Computed values

Cu6AuSn intermetallic in P-6m2 was studied in SevenNet-l3i5 (machine-learned potential), where its elastic constant C44 equals 29.49 GPa, its Poisson's ratio (Hill average) equals 0.412, its longitudinal speed of sound in a polycrystal equals 3.959 km/s, its transverse speed of sound in a polycrystal equals 1.532 km/s and its elastic Debye temperature equals 214.9 K. Within DFT-HSE06, aluminum hafnium niobium oxide (AlHf2NbO8) in I-4m2 ((001) in-plane biaxial strain of -0.8%) is found to have a volume of 11.8 Å³/atom. FeAu2In intermetallic in Pmmm was studied in DFT (LDA), where its calculated band gap equals 0.00 eV. Within DFT-PBEsol, LiAg2F4 in Fd-3m is found to have a density of states within about 0.4 eV of the Fermi level of 1.396 states/eV per atom. Within r2SCAN+rVV10, cadmium chromium vanadium oxide (CdCr2VO6) in R3 (ordered, space group R3, 100% unlike pairs) is found to have a spin polarisation near the Fermi level of 100 % and a largest spin moment on one atom of 2.602 μB. Within DFT (LDA), In2Ga2AsSb3 in R-3m (on the lattice of In2Ga2PSb3) (remark: doubtful) is found to have a density of states within about 0.2 eV of the Fermi level of 0.521 states/eV per atom. Within DFT-PBEsol, Hf2IrAl5 intermetallic in C2/m (constrained to the Ti2IrAl5 lattice) is found to have a density of states within about 0.2 eV of the Fermi level of 0.421 states/eV per atom. Within SevenNet-l3i5 (machine-learned potential), RuGe3O8 in Immm is found to have a shear modulus (Hill average) of 111.1 GPa, a Young's modulus (Hill average) of 283.8 GPa, a Poisson's ratio (Hill average) of 0.277, a longitudinal speed of sound in a polycrystal of 7.665 km/s, a transverse speed of sound in a polycrystal of 4.255 km/s and an elastic Debye temperature of 653.2 K. HfPdAgAl intermetallic in P-42m was studied in DFT-PBEsol, where its energy of formation equals -0.49 eV/atom. Within DFT-r2SCAN, lead zinc selenide (Pb3ZnSe4) in R-3m is found to have a hole mass (harmonic mean over directions) of 0.161 m_e. WIn2OF5 in I4mm was studied in DFT-PBEsol, where its volume equals 18.2 Å³/atom. Within rVV10, C18H14N2O2Se2 in P21/c is found to have a mean electron mass of 6.54 m_e. Within DFT (LDA), Y2Pb intermetallic in P4/nmm (constrained to the Y2Sb lattice) (remark: doubtful: the average over energy may be far from the value at the Fermi level itself, and can even change the other way) is found to have a density of states within about 0.2 eV of the Fermi level of 0.635 states/eV per atom. magnesium lanthanum iridium germanide (MgLaIrGe2) in I-4m2 (under uniaxial strain of +1.2% in the [001] direction) was studied in PET-MAD-S 1.6 (machine-learned potential), where its volume equals 19.7 Å³/atom. indium scandium aluminum nitride (InSc2Al4N7) in R3m ((0001) biaxial strain, ε_∥ = +2%, ε_⊥ = 0) was studied in DFT-r2SCAN, where its hole mass (harmonic mean over directions) equals 0.753 m_e, its energy relative to the unstrained cell equals 11.73 meV/atom and its mean in-plane stress, positive in tension equals 7.621 GPa. Within DFT-r2SCAN, lithium hafnium oxide (LiHf3O6) in Cm is found to have a density of 8.763 g/cm³, a mean distance to the nearest neighbour of 2.008 Å, a lattice constant a of 14.96 Å, a lattice constant b of 3.146 Å, a lattice constant c of 5.141 Å and a β of the conventional cell of 91.33 °. In3Lu3Se2S4 in P1 was studied in DFT-PBEsol (remark: doubtful), where its mean electron mass equals 0.33 m_e. barium zinc silicide (BaZn3Si) in P4/nmm was studied in DFT-PBEsol, where its density of states within about 0.2 eV of the Fermi level equals 0.506 states/eV per atom, its shear modulus (Hill average) equals 35.01 GPa, its Young's modulus (Hill average) equals 87.10 GPa, its elastic constant C11 equals 96.88 GPa, its elastic constant C12 equals 35.59 GPa and its elastic constant C13 equals 42.78 GPa. chromium iridium carbide (Cr2Ir2C) in R-3m was studied in DFT-r2SCAN, where its density of states within about 0.2 eV of the Fermi level equals 0.742 states/eV per atom. Within mTASK, lithium niobium oxide (LiNbO3) in C2/m is found to have a calculated smallest direct gap of 4.274 eV. In the lab, LiNbO3 (R3c) shows a smallest direct gap of 4.12 eV (optical absorption). Within MS1, CaRh3Ga2 intermetallic in P6/mmm is found to have an energy of formation of -0.68 eV/atom. Within DFT-PBEsol, silver gallium sulfide (AgGaS2) in P3m1 is found to have a calculated band gap of 0.71 eV. In experiments on AgGaS2 (I-42d), the band gap is 2.73 eV. Within r2SCAN+D3(BJ), zirconium titanium vanadium sulfide (Zr2TiVS8) in P-3m1 is found to have a net moment of 0.08 μB/atom. CsYCl2Br2 in R3m (on the lattice of RbYCl2Br2) was studied in DFT-PBEsol, where its calculated band gap equals 4.03 eV. Within vdW-DF-cx, Sr2CdZnO2S2 in P3m1 is found to have a hole mass (harmonic mean over directions) of 0.556 m_e. Within HSE06+D3, CF4 phase II (at 0.5 GPa) is found to have a calculated smallest direct gap of 12.03 eV. C8H8O2Te2 in P-1 (at 6 GPa) was studied in r2SCAN+D3(BJ), where its volume equals 9.1 Å³/atom. Sr2Pd3CuBi4 intermetallic in P-4m2 was studied in MACE-MPA-0 (machine-learned potential), where its volume equals 25.9 Å³/atom. Within DFT-r2SCAN, TiNbMoCu in Pmmm (+1% biaxial strain in the (001) plane) is found to have a lattice constant a of 3.266 Å, a lattice constant b of 6.026 Å, a lattice constant c of 12.74 Å, a density of 7.955 g/cm³, a mean distance to the nearest neighbour of 2.718 Å and a shortest distance from Ti to its first shell of neighbours of 2.689 Å. Al5P2As2Sb in C2 was studied in DFT-PBEsol (remark: doubtful), where its mean electron mass equals 0.31 m_e. lutetium molybdenum carbide (Lu2Mo2C3) in C2/m ((001) in-plane biaxial strain of +1.5%) was studied in DFT-r2SCAN, where its reflectance at 589 nm equals 44.59 %, its refractive index at 589 nm equals 3.246, its extinction coefficient at 589 nm equals 2.325, its refractive index at 193 nm equals 2.102 and its extinction coefficient at 193 nm equals 2.034. Within DFT-HSE06, Ti5Sb in Cmmm is found to have a calculated band gap of 0.00 eV.